Simulation summary

crystal  symmetry  theory  mean atomic volume [Å³ per atom]  experiment
KHfF5  No. 15  r2SCAN meta-GGA  16.3  -
CsCdP  No. 129  r2SCAN+rVV10  29.1  -
NaSbS2 (sodium antimony disulfide)  No. 43  r2SCAN+rVV10  23.2  NaSbS2 (P-1): volume = 23.95 Å³/atom (diffraction)
CsBr4Cl  No. 62  r2SCAN+rVV10  35.6  -
Tl2TeSe2  Imm2  r2SCAN+rVV10  29.8  -
Y9C4OI8  No. 59  r2SCAN+rVV10  27.4  volume = 27.47 Å³/atom (diffraction)
YIrAl  No. 62  DFT (PBE)  19.3  -
NbNBr2  Imm2  r2SCAN+D4  24.6  -
Li2TiTe3  C2/m  r2SCAN meta-GGA  24.7  -
Mn7NiSi12P  No. 9  r2SCAN meta-GGA  11.8  -
Cu2NiSn  No. 216  r2SCAN meta-GGA  13.4  Cu2NiSn (Fm-3m): volume = 13.26 Å³/atom (diffraction)
YInO3  R-3  HSE06 hybrid DFT  13.6  YInO3 (P63cm): volume = 13.86 Å³/atom (diffraction)